* Zr2TiN3 (P-62c): PBEsol density of states within about 0.4 eV of the Fermi energy 0.571 states/eV per atom, mixing enthalpy with respect to P-62m TiN and P-62m ZrN 49.18 meV/atom
* Ti2NbMo3 (Amm2, #38), (010) facet, 6.5 Å thick film: PBEsol density of states within about 0.2 eV of the Fermi energy 1.356 states/eV per atom
* ZrTi4Co (P4/mmm, #123): PBEsol a 2.952 Å, lattice constant c 11.12 Å, ρ 5.857 g/cm^3, mean nearest-neighbor separation 2.698 Å, smallest interatomic separation 2.556 Å
* ZrGe5N8 (I-4): r2SCAN m_e* 0.23 mₑ
* Zr3Ti3FeSe2 (P31m, #157): HSEsol density of states within about 0.4 eV of the Fermi energy 0.470 states/eV per atom
* IrAsTe (P21/c, #14), (001) facet, 15.5 Å thick film: HSE06 IP 5.2 eV
* Ni2CuAl3 (P21/m, #11), neutral antisite copper on the nickel sublattice (site 1 of 2), 24-atom cell, μ_i = μ_i(pure element): PET-OMat-S (machine-learned potential) formation energy E_f 0.9 eV
* ordered Cd0.8Zn0.2O (R3m, #160), (11-20) facet, 7.0 Å thick film: HSE06 calculated band gap 1.9 eV; vs measured: Cd0.8Zn0.2O (alloy, Fm-3m): optical gap 2.52 eV (film, Optical gap)
* Hf2ZrN2 (R3m), (11-20) surface, 11.2 Å film: vdW-DF-cx calculated band gap 0.0 eV
* K2CdSnS4 (C2, #5), (100) facet, 7.1 Å thick film: PBEsol calculated direct band gap 1.978 eV
* Hf3TiSe8 (P-3m1), Br substituting for Se (site 3 of 4), 1 in 24: rVV10 ΔE_sub -0.9 eV
* Te2As2Se, substitutional bismuth on the tellurium site in a sheet, 1 out of 24: r2SCAN (remark: doubtful: the cells may differ in a second way, such as a distortion that only some of them made, so their differences needn't come from the stated change) a 3.965 Å, vertical height h between the lowest and highest atoms 7.162 Å, relative variation of the area per atom 0.030 %
* ordered Hg0.2Zn0.8S0.6Se0.4 (Imm2, #44), neutral antisite selenium on the sulfur sublattice (site 3 of 3), 30-atom cell, μ_i = μ_i(pure element): PBEsol formation energy E_f 0.2 eV
* Rh2NiIn3 (P-3m1, #164), (10-10) facet, 3.9 Å thick film: PBEsol vacuum work function 4.2 eV
* ZnVO3 (Cmcm, #63), (010) facet, 15.2 Å thick film: HSEsol magnetic moment per atom 0.2 μ_B/atom
* chalcopyrite ZnSiAs2, substitutional iridium on the silicon site, 1 out of 8: r2SCAN a 5.618 Å, lattice constant c 10.90 Å, average distance from the impurity site to the 4 nearest atoms 2.369 Å, per-atom volume change ΔV/V_0 0.183 %